Computed values

crystal	symmetry	method	formation enthalpy [eV/atom]	experiment
Cs3W2Br9	P63/mmc	HSEsol	-1.2	-
MnCo3Ni4Ge4	Pnnm	r²SCAN	-0.1	-
Ta3Ir3Bi2	P-1	r2SCAN+rVV10	-0.4	-
Ta2Bi2O	P1	r2SCAN+rVV10	-0.8	-
Nb3MnC	Cmcm	r²SCAN	-0.3	-
Al5Sb4P	Cc	r2SCAN+rVV10	-0.3	-
Au3B7O13Cl	F-43c	r²SCAN	-1.8	-
epsilon-FeO(OH)	-	r2SCAN+U+rVV10	-1.5	FeO(OH) (Pnma): formation enthalpy -560 kJ/mol (powder, 298.15 K, transposed temperature drop calorimetry)
Ta3Ni4	I4/mmm	r²SCAN	-0.3	-
Sc4In2O9	P-3c1	r²SCAN	-3.1	-
Hf2SnO6	P21/c	r2SCAN+rVV10	-3.2	-
W2RuSi3	R-3m	r²SCAN	-0.1	-
ordered Cs0.875Li0.125Ge	Pa-3	r²SCAN	-0.3	-
SnVO3F	P21/c	r2SCAN+rVV10	-2.5	-
MgOs2O6	P42/mnm	r²SCAN	-1.6	-
Ti3Ru4Sb2	R3m	r²SCAN	-0.7	-